Computed values

As measured, unstrained WP2 (Cmc21) has a band gap of 0 eV (a metal, no gap). PBE predicts that α-tungsten diphosphide (+0.8% axial strain in the [010] direction) has a calculated energy gap of 0.00 eV.
PBE predicts that Cu6In3Al2GaO12 (No. 162) (-1% biaxial strain parallel to (0001)) has a length of lattice vector a of 5.368 Å, a lattice parameter c of 11.70 Å, a crystallographic density Dx of 5.921 g/cm3, a nearest-neighbor distance averaged over all atoms of 1.918 Å, a d_min(Al–first shell) of 1.994 Å and a largest Al–ligand distance in the first coordination shell of 1.994 Å.
LDA predicts that Sc2YAlN4 (No. 8) (remark: doubtful: the gap is so narrow that the bands may be inverted) has a conduction-band effective mass of 0.24 m0.
PET-OMAD-S (machine-learned potential) gives Au2CuSn3 (No. 36) a GH of 24.48 GPa and an E_VRH of 66.91 GPa.
PW91 predicts that a two-dimensional crystal of In3AlGa2Se6 (remark: doubtful) has an E_vac − E_CBM of 4.13 eV.
PBE predicts that Fe2Ni (No. 139) has an electronic DOS in a window of about ±0.2 eV centered on the Fermi energy of 0.804 states/eV per atom, a mean Fermi velocity ⟨vF⟩ of 3.584 10⁵ m/s and a maximum local spin moment of 2.542 Bohr magnetons.
WC predicts that cesium arsenide (No. 194) (remark: doubtful) has an electronic DOS in a window of about ±0.2 eV centered on the Fermi energy of 0.097 states/eV per atom.
PBE gives ScTaC2 (No. 166) a volume of 11.7 Å³ per atom.
PBEsol predicts that BaLaBiCl8 (No. 5) (+2% axial strain in the [010] direction) has a mh* (harmonic average over directions) of 1.680 m0, a strain energy Es of 1.977 meV/atom and a σ (uniaxial, tension positive) of 1.280 GPa.
PBE+D3(BJ) gives InGa3Te4 (P3m1) (+2% biaxial strain in the (0001) plane) a volume of 32.0 Å³ per atom.
PBE+D3(BJ) predicts that SnZnO2 (No. 99) has a volume of 16.8 Å³ per atom.
PBE+U gives Eu3Pr4Ir3 (No. 186) a volume of 30.6 Å³ per atom.